NiPt2PdSi4 [Pm] was studied in PET-OMat-S (machine-learned potential), where its lowest optical phonon at the zone centre (negative if imaginary) equals 51.96 cm⁻¹.
Rh2CuAl3 [P4/mmm, no. 123] was studied in DFT (r2SCAN), where its bulk modulus equals 184 GPa.
Within hybrid DFT (HSE06), Ba2HgAs2 [Cmc2_1, no. 36] is found to have a calculated smallest direct gap of 0.634 eV.
K2PtF6 [P-3m1, no. 164] was studied in PET-MAD-S 1.6 (machine-learned potential), where its formation energy equals -2.41 eV/atom. Measurements on it find a formation enthalpy of -2055 kJ/mol (at 298 K, by solution calorimetry).
BaSrPb2Se4 [P2/m, no. 10] was studied in DFT-PBEsol, where its elastic Debye temperature equals 210.8 K.
Within SevenNet-l3i5 (machine-learned potential), ordered Sc0.5In0.5N [P3m1, no. 156] is found to have a shear modulus (Hill average) of 34.91 GPa, a Young's modulus (Hill average) of 93.81 GPa, an elastic constant C11 of 196.9 GPa, an elastic constant C12 of 122.5 GPa, an elastic constant C13 of 94.73 GPa and an elastic constant C33 of 81.21 GPa.
Within DFT (r2SCAN), MgPd4Zn2Ga [P4/mmm, no. 123] is found to have a density of states within about 0.4 eV of the Fermi level of 0.296 states/eV per atom.
Within DFT (r2SCAN), CuMnO2 [P-1, no. 2] ((001) biaxial strain, ε = +2%) is found to have a magnetic moment of 0.00 μB/atom.
Within SevenNet-0 (machine-learned potential), Ti3GeO [Pm-3m] (remark: without LO-TO splitting) is found to have a highest zone-center phonon of 436 cm-1.
TiCo2Sn [P4/mmm, no. 123] ((001) biaxial strain, ε = +1%) was studied in DFT (r2SCAN) (remark: without LO-TO splitting), where its highest zone-center phonon equals 311 cm-1.
Cr4ZrSe8 [P-3m1] was studied in hybrid DFT (HSE06), where its magnetic moment equals 0.91 μB/atom.
Ru2Mo2Si3Ge [P4mm, no. 99] (in the Co2Mo2Si3Ge lattice) was studied in hybrid DFT (HSE06), where its calculated band gap equals 0.00 eV.
Within LDA+U, LaNiO6I [P312] is found to have a magnetic moment of 0.22 μB/atom.
Within r2SCAN+D3(BJ), WMo3S6Se2 [Imm2] is found to have a longest distance from Se to its first shell of neighbours of 2.524 Å.
Ru3CoAl4 [I4/mmm, no. 139] ((110) biaxial strain, ε = +0.5%) was studied in DFT (r2SCAN), where its lattice constant a equals 4.166 Å, its lattice constant c equals 11.89 Å, its density equals 7.568 g/cm³, its mean distance to the nearest neighbour equals 2.549 Å, its shortest distance from Al to its first shell of neighbours equals 2.542 Å and its longest distance from Al to its first shell of neighbours equals 3.031 Å.
Sr2ScTaO6 [P4/mmm, no. 123] was studied in DFT (r2SCAN), where its lattice constant a equals 4.045 Å, its lattice constant c equals 8.174 Å, its density equals 6.173 g/cm³, its mean distance to the nearest neighbour equals 2.136 Å, its shortest distance from Ta to its first shell of neighbours equals 1.941 Å and its longest distance from Ta to its first shell of neighbours equals 2.022 Å.